compound; symmetry; case; functional; remark; volume [Å³/atom]; observed
ordered Hg0.75Zn0.25S0.5Te0.5; Pmm2, orthorhombic; (001) in-plane biaxial strain of +1.2%; PET-OMat-S+D3(BJ) (machine-learned potential); -; 28.7; -
CuNb2CS2; P3m1, trigonal; external pressure of 7.5 GPa; SevenNet-0 (machine-learned potential); -; 14.2; -
ZnAl2SnO6; P-3m1; -; SevenNet-0+D3(BJ) (machine-learned potential); -; 11.3; -
aluminum gallium nitride (AlGa5N6); R3, rhombohedral; -; r²SCAN; -; 11.3; -
calcium magnesium rhodium nitride (CaMgRh2N2); P4/mmm, tetragonal; -; r²SCAN; -; 14.3; -
Ca-Hf-Pt compound CaHf2Pt3; P4/mmm, tetragonal; -; r²SCAN; -; 19.7; -
Co2AlSi2; P-3m1; +1.5% biaxial strain in the (10-10) plane; optPBE-vdW; -; 12.8; -
SrBa2Zn2Ga2; R-3m; -; PET-OMat-S (machine-learned potential); -; 34.7; -
Ga5InSb5As; P3m1, trigonal; -; GGA-PBEsol; -; 28.5; -
indium gallium aluminum phosphide (In3Ga2AlP6); C222, orthorhombic; -; GGA-PBEsol; -; 22.7; -
manganese tungstate (MnWO4); P-1, triclinic; -; r²SCAN; not the ground state; 11.4; MnWO4 (P2/c): volume 11.58 Å³/atom (diffraction)
stannite HgCu2SiTe4; -; (110) in-plane biaxial strain of +3%; HSE; -; 29.4; -
ordered Sn0.2Ge0.8Se0.8Te0.2; R3m, rhombohedral; -; DFT-LDA; -; 23.2; -
SnZn2Te2Se2; P2, monoclinic; -; DFT-LDA; -; 26.8; -
magnesium zinc oxide (Mg2ZnO3); Cc, monoclinic; -; rigid-ion Morse (force field); -; 12.0; -
In2NP; P3m1, trigonal; -; HSE; -; 20.2; -
Al5P3BiSb; R3m, rhombohedral; -; r2SCAN+SOC; -; 24.2; -
Ta-Mo compound TaMo8; I4/mmm, tetragonal; -; HSE; -; 15.7; -
francium gold bromide (Fr4AuBr3); Cmmm, orthorhombic; -; HSE; -; 53.0; -
gold gallium sulfide (AuGaS2); R-3m, rhombohedral; -; MACE-MPA-0 (machine-learned potential); -; 20.8; -
stannite HgCu2GeS4; -; -; PBE0; -; 20.1; volume 19.84 Å³/atom (diffraction)
AlIn2As2Sb; I-4m2, tetragonal; external pressure of 1.5 GPa; r2SCAN+D3(BJ); -; 27.4; -
10H-silicon carbide; P3m1, trigonal; external pressure of 8 GPa; HSEsol; -; 9.9; SiC (P3m1) at ambient pressure: volume 10.34 Å³/atom (diffraction)
V-Ni compound V5Ni; Cmmm, orthorhombic; external pressure of 1.5 GPa; GGA-PBEsol; -; 12.4; -